First-principles data

Crystal & Symmetry & Case & observed & Theory & Remark & Result \\
\hline
PbGe₂₄Si₁₁O₇₂ & P2, no. 3 & compare: mixture & - & RPBE & - & RPBE equilibrium volume 16.39 Å3/atom; RPBE enthalpy of formation ΔH_f at 0 K -1.782 eV atom⁻¹ \\
(0001)-oriented Ag₃Cl₄ surface & R3̄m, no. 166 & - & - & r²SCAN+rVV10 & - & work function 7.30 eV \\
NbGe2 & Fddd & interstitial O & - & DFT-r2SCAN & in a cell of 12 atoms & E_b of one added O atom 0.83 eV; relaxation volume Ω_rel of an interstitial oxygen atom 29.4 Å3 \\
TlAgZn2Se4 & I-42m & - & - & r²SCANh & - & enthalpy of formation -0.57 eV atom⁻¹ \\
Zr₂WC₃ & C2/m, no. 12 & - & - & DFT-r2SCAN & - & shear modulus μ 179 GPa; Young's modulus 442 GPa \\
(110)-oriented CsRbPdGe₂ surface & C2, no. 5 & - & - & r²SCAN+rVV10 & - & surface formation energy 0.34 J m-2 \\
KSrSc6Au8Ge8 & P31m & - & - & DFT-r2SCAN & - & magnetic moment per atom 0.00 μB per atom \\
MgCdSn₂P₄ & I4̄, no. 82 & - & - & r²SCAN+rVV10 & - & shear modulus μ 30 GPa; Young's modulus 78 GPa \\
Cu₁₆CdZn₇Si₇PoTe₃₂ & P4̄2m, no. 111 & - & - & HSEsol & - & cell volume per atom 26.6 Å3/atom \\
LiGaO2 & P-3m1 & - & - & r²SCAN+rVV10 & - & bulk modulus K 134 GPa \\
PdHg2 & Cmmm & - & - & r²SCAN+rVV10 & - & cell volume per atom 19.4 Å3/atom \\
Ta₂Sb₃S₄ & P1̄, no. 2 & - & - & r²SCAN+D4 & - & site magnetic moment (max.) 0.24 Bohr magnetons; magnetisation μ_0M 0.00 T; spin polarization ratio at the Fermi energy (absolute value) 0.00 %; ferromagnetic stabilization energy relative to the lowest competing magnetic order -4 meV per magnetic atom \\
(111)-oriented Hf₄AsN₄Te surface & P2/m, no. 10 & - & - & DFT-r2SCAN & - & surface formation energy 1.00 J m-2 \\
Fe5Ge2As2 & P42/m & - & - & DFT-r2SCAN & - & enthalpy of formation -0.01 eV atom⁻¹ \\
CoNi₂Zn & Fm3̄m, no. 225 & - & - & DFT-r2SCAN & - & enthalpy of formation -0.05 eV atom⁻¹ \\
MgTaIrZn & F-43m & (210) surface & - & DFT-r2SCAN & - & surface formation energy 1.91 J m-2 \\
ScMg3 & Pm-3m & (110) surface & - & DFT-r2SCAN & - & surface formation energy 1.08 J m-2 \\
GaB₂₆As₂₇ & C2, no. 5 & - & - & DFT-r2SCAN & - & magnetic moment per atom 0.00 μB per atom \\
Li₃SrAlO₄ & P1̄, no. 2 & - & - & an estimate of Ce³⁺'s light (PBEsol ΔSCF and a learned potential's force constants, scaled to measurement) & - & estimated E_em (Ce³⁺, 5d→4f) 2.65 eV \\
RbInO₂ & R3̄m, no. 166 & element: In & - & DFT-r2SCAN & - & mean screening shift of the In 3d5/2 core level 1.72 eV \\
InN & P42/mnm & - & InN (P63mc): volume = 15.39 Å³/atom (diffraction) & r²SCAN+rVV10 & - & cell volume per atom 16.2 Å3/atom \\
magnesium tetrafluoroborate & C2/m, no. 12 & - & - & r²SCAN+rVV10 & - & enthalpy of formation -3.32 eV atom⁻¹ \\
KTl3V2O7 & P3 & - & - & DFT-r2SCAN & - & calculated bandgap 2.65 eV \\
Cs₃AgTe & Pnma, no. 62 & - & - & r²SCAN+rVV10 & - & ρ 4.15 g/cm³; energy above the convex hull of competing phases 113 meV per atom; cohesive energy E_c 2.24 eV atom⁻¹ \\